DFT results

Formula & Space group & Case & Method & Remark & Result & measured \\
\hline
κ-Al$_2$O$_3$ & - & (001) plane strained biaxially by +1% & DFT-r2SCAN & - & energy relative to the unstrained cell 2.584 meV/atom; mean in-plane stress, positive in tension 4.564 GPa & - \\
ordered In$_{0.5}$Ga$_{0.5}$Se$_{0.5}$Te$_{0.5}$ & P$\bar{6}$m2 & under uniaxial strain of +1.2% in the [11$\bar{2}$0] direction & PBE+D3 & - & energy relative to the unstrained cell 1.330 meV/atom; uniaxial stress, positive in tension 0.604 GPa & - \\
TaTi3Si3Ge & Pm & - & r²SCAN+SOC & - & calculated band gap 0.0 eV & - \\
CoMnNiS$_4$ & Imma & - & WC & doubtful: it includes the strain energy of another functional's geometry & formation energy -0.6 eV per atom & - \\
Al$_3$As$_2$Sb & P3m1 & (10$\bar{1}$0) plane strained biaxially by +0.5% & DFT-HSE06 & - & calculated smallest direct gap 1.443 eV & - \\
ordered Sc$_{0.75}$Ga$_{0.25}$N & P4/mmm & - & PBE+D3(BJ)-ATM & - & elastic constant C33 376.3 GPa; elastic constant C44 157.4 GPa; Poisson's ratio (Hill average) 0.208; longitudinal speed of sound in a polycrystal 9.029 km/s; transverse speed of sound in a polycrystal 5.481 km/s; elastic Debye temperature 813.4 K & - \\
MnGe$_3$S$_2$Se$_2$ & Imm2 & (001) plane strained biaxially by -1.5% & DFT (LDA) & - & calculated band gap 0.0 eV & - \\
Ba3Ti2SnO9 & P4/mmm & - & DFT (LDA) & - & calculated smallest direct gap 1.948 eV & - \\
Ni2RhCo & Fm-3m & - & DFT (LDA) & - & magnetic moment 0.8 μB per atom & - \\
MgGeZnO$_3$ & P3m1 & - & DFT-PBEsol & - & electron effective mass 1.40 electron masses & - \\
NaLi2F3 & I4/mmm & - & DFT-PBE & - & lowest optical phonon at the zone centre (negative if imaginary) -88.07 cm⁻¹ & - \\
ordered Sc$_{0.75}$In$_{0.25}$N & R$\bar{3}$m & under uniaxial strain of -1.5% in the [0001] direction & DFT-PBEsol & - & calculated band gap 0.6 eV & - \\
Ga$_4$NPAs$_2$ & R3m & same cell size and shape as Al$_4$NPAs$_2$ & DFT-PBEsol & - & density of states within about 0.2 eV of the Fermi level 0.074 states/eV per atom & - \\
C11b MoSi$_2$ & - & - & PET-OMAD-S (machine-learned potential) & - & volume 13 Å³ per atom & volume 13.42 Å³/atom (diffraction) \\
Sr$_3$CuFe$_2$O$_6$ & P4/mmm & +1.6% biaxial strain parallel to (001), zero out-of-plane strain & DFT-PBEsol & - & calculated band gap 0.0 eV & - \\
Ni$_2$Si$_3$ & P$\bar{3}$m1 & - & LDA (VWN) & - & calculated band gap 0.0 eV & - \\
NaInS$_2$ & R$\bar{3}$m & (0001) plane strained biaxially by +3% & DFT-PBEsol & - & strain normal to the (0001) plane -2.106 % & - \\
ordered CsAgSi$_{0.5}$Ge$_{0.5}$O$_3$ & C2 & - & DFT-r2SCAN & - & electron effective mass 0.43 electron masses & - \\
AlBN$_2$ & P$\bar{3}$m1 & - & DFT-HSE06 & - & calculated smallest direct gap 3.481 eV & - \\
Pb$_3$Ti$_2$SnO$_9$ & P4mm & - & DFT-PBEsol & - & formation energy -2.1 eV per atom & - \\
HgP$_2$ & P4$_3$2$_1$2 & - & PBEsol+D3 & - & electron effective mass 0.19 electron masses & - \\
Ba2FeTaO6 & P4/mmm & +3% biaxial strain in the (001) plane & DFT-PBE & not the ground state & lattice constant a 4.147 Å; lattice constant c 8.243 Å; density 7.116 g/cm³; mean distance to the nearest neighbour 2.183 Å; shortest distance from Ta to its first shell of neighbours 1.959 Å; longest distance from Ta to its first shell of neighbours 2.073 Å & - \\
ordered Hf$_{0.25}$Ti$_{0.75}$Si & Pmmm & - & TPSS & doubtful: it includes the strain energy of another functional's geometry & formation energy -0.6 eV per atom & - \\
Al$_6$P$_3$As$_2$Sb & P3m1 & same cell size and shape as Ga$_6$P$_3$As$_2$Sb & DFT-PBE & - & mean distance to the nearest neighbour 2.438 Å; mean distance from the Al site to its 4 nearest neighbours 2.474 Å & - \\